compound	symmetry	case	functional	remark	result	experiment
Mo1 N2 Zn1	P63/mmc, #194	-	r2SCAN meta-GGA	-	ΔE_f -0.4 eV per atom	-
Ba4 Pd4 Se1 Te3	Imm2, #44	+1% biaxial strain parallel to (010)	r2SCAN meta-GGA	-	longest Te bond length in the first coordination shell 2.767 angstrom; out-of-plane strain ε_⊥ for the (010) orientation -0.763 %	-
Ba2 Li1 O6 Ti1	Fm-3m, #225	in the unit cell of LiBa2RuO6	r²SCAN+rVV10	doubtful: a missing or small moment may come from starting with too little spin, or none	net magnetic moment μ 0.0 μB per atom	-
Ge1 Hf2 O8 Si1	C2/m, #12	-	DFT (PBEsol)	-	mean atomic volume 11 Å^3/atom	-
La1 O4 Ta1	P4/nbm, #125	-	r2SCAN meta-GGA	-	mean atomic volume 14 Å^3/atom	La1 O4 Ta1 (Cmc21): volume 13.70 Å³/atom (diffraction)
V3W5	P4/mmm	on the lattice of Ta3W5	r2SCAN meta-GGA	-	ρ_ph(300 K) in the ab plane 8.675 micro-ohm cm; c-axis electron-phonon resistivity at 300 K 12.68 micro-ohm cm; electron-phonon coupling constant λ 0.299; electron MFP at 300 K 10.91 nm	-
CaMg2Ag2	I4/mmm	+1% biaxial strain in the (100) plane	r2SCAN meta-GGA	-	mean atomic volume 23 Å^3/atom	-
MgZrAuAg	F-43m	-	WC	without LO-TO splitting	highest phonon wavenumber at q = 0 (without LO–TO splitting) 254 1/cm	-
Mn5 Sc1	F-43m, #216	-	HSE06 hybrid DFT	not the ground state; doubtful	mean atomic volume 19 Å^3/atom	-
Cd1 Hg2 Mg1 Se4	I-42m, #121	-	DFT-LDA	-	bulk elastic modulus 57 GPa	-
Ba4 In1 Zn1	P4/mmm, #123	-	PET-MAD-S 1.6 (machine-learned potential)	-	mean atomic volume 45 Å^3/atom	-
LaZnSi	I41md	-	DFT (PBEsol)	-	mean atomic volume 22 Å^3/atom	-
Be1 Cd3 Se1 Te3	Amm2, #38	-	MS2	doubtful: it includes the strain energy of another functional's geometry	ΔE_f -0.4 eV per atom	-
As3 Sb3 Sn2	Fmm2, #42	-	BEEF-vdW	doubtful: the cell and its end members may not have kept one structure	mixing energy relative to SnSb3 and SnAs3 in the Pmm2 structure -16.74 meV/atom	-
Ag2 Pb1 S4 Sr1	I-42m, #121	-1.5% [100] uniaxial strain	r2SCAN meta-GGA	-	mean atomic volume 24 Å^3/atom	-
GePb2Si2C4Sn	P1	+1% uniaxial strain along [001], other dimensions held	PET-MAD-S 1.6 (machine-learned potential)	without LO-TO splitting	highest phonon wavenumber at q = 0 (without LO–TO splitting) 720 1/cm	-
CaMoAsO6	P312	-	r2SCAN meta-GGA	-	mean atomic volume 12 Å^3/atom	-
H4 Rb4 S3 Te1	Cm, #8	-	DFT (PBEsol)	-	ΔE_f -0.6 eV per atom	-
MgCdZn2Te2S2	P2	-	LMBJ	doubtful	direction-averaged hole mass m_h (harmonic mean) 0.461 m_e	-
O3 Pt1 Sr1	Cmcm, #63	-	DFT (PBEsol)	-	mean atomic volume 12 Å^3/atom	-
Ge1 Hf1 Ru2	Fm-3m, #225	-	DFT (PBEsol)	-	near-Fermi-level density of states (DOS, window half-width ≈ 0.2 eV) 0.098 states/eV per atom	-
Ge1 Pb9 Sn2	P3m1, #156	-	rMS-RPBEl	-	ΔE_f 0.2 eV per atom	-
BSi2As	I-42d	+0.75% biaxial strain in the (001) plane	r2SCAN meta-GGA	-	theoretical direct gap E_g,dir 0.266 eV	-
Cu1 Gd1 O1 Se1	P4/nmm, #129	+2.25% [100] uniaxial strain	r2SCAN meta-GGA	-	maximum site-projected spin moment 6.911 μB; E(ε) − E(0) 3.874 meV/atom; longitudinal stress in uniaxial tension (+) or compression (−) 3.294 GPa	-